{"formula": "wurtzite ZnS", "sg": "P63mc", "case": "hexagonal wurtzite as starting point", "xc": "DFT-PBE", "calculated smallest valence-to-conduction band gap at the same k-point [eV]": 2.071, "expt.": "band gap = 3.91 eV (2H, 2 K, gap at Gamma)"}
{"formula": "Cr3Fe3Ga2C2", "sg": "P-4m2", "xc": "DFT-PBE", "volume [Å^3/atom]": 11}
{"formula": "InAl3AsBi3", "sg": "Cm", "case": "-1.2% isotropic strain within the (001) plane", "xc": "MACE-MPA-0 (machine-learned potential)", "volume [Å^3/atom]": 31}
{"formula": "SnSTe", "sg": "R3m", "xc": "PBE+D3(BJ)", "volume [Å^3/atom]": 26}
{"formula": "SiO2", "sg": "C2221", "case": "-4.5% biaxial strain in the (100) plane", "xc": "DFT-r2SCAN", "remark": "doubtful", "hole conductivity effective mass (directional harmonic mean) [m_e]": 2.207}
{"formula": "Cd-Pb-Bi compound CdPbBi2", "sg": "P-4m2", "case": "in the unit cell of CdGeBi2", "xc": "DFT (LDA)", "mean nearest-neighbour (NN) spacing [angstrom]": 3.118, "avg. NN distance at the Pb site (8 neighbors) [angstrom]": 3.118}
{"formula": "Zn6S5Te", "sg": "P3m1", "xc": "PET-OMat-S (machine-learned potential)", "volume [Å^3/atom]": 22}
{"formula": "ordered Ge0.5Si0.5O2", "sg": "P21", "case": "-1.5% isotropic strain within the (001) plane", "xc": "rigid-ion Morse (force field)", "half-trace of the in-plane stress tensor (compression negative) [GPa]": -0.282}
{"formula": "lutetium selenide (LuSe)", "sg": "Fm-3m", "case": "in the unit cell of LuS", "xc": "DFT-PBE", "calculated VBM–CBM gap [eV]": 0.0}
{"formula": "Rh-Co compound RhCo", "sg": "Pm-3m", "xc": "WC", "magnetic moment per atom [μB/atom]": 1.6}
{"formula": "wurtzite CdS", "sg": "P63mc", "case": "-1% isotropic strain within the (10-10) plane", "xc": "HSE06@PBE", "calculated VBM–CBM gap [eV]": 2.1, "expt.": "unstrained CdS (wurtzite, P63mc): band gap = 2.45 eV (direct)"}
{"formula": "cesium tin chloride (Cs2SnCl6)", "sg": "Fm-3m", "xc": "HSE06@PBE", "calculated VBM–CBM gap [eV]": 3.9, "expt.": "optical gap = 4.39 eV (powder, UV-vis absorption edge)"}